r²SCAN+rVV10 run on Hg2PCl2 (space group C2/m) finished: static dielectric constant = 22.8
DFT-r2SCAN run on tetragonal Be4Sr3N4Te (space group No. 140) finished: static dielectric constant = 13.4
DFT-r2SCAN run on orthorhombic ZnCs2O2 (space group No. 72) finished: static dielectric constant = 13.7
DFT-r2SCAN run on monoclinic ordered Na1.5Li0.5CO3 (space group No. 12) finished: static dielectric constant = 9.7
r²SCAN+rVV10 run on TlCaI3 (space group Pnma) finished: static dielectric constant = 13.2
DFT-r2SCAN run on LuTaO4 (space group I41/a) finished: static dielectric constant = 22.0; vs experimental value: LuTaO4 (M'-type fergusonite, P2/a, P2/c): static permittivity = 16.2 (ceramic, 300 K, infrared reflectivity fit)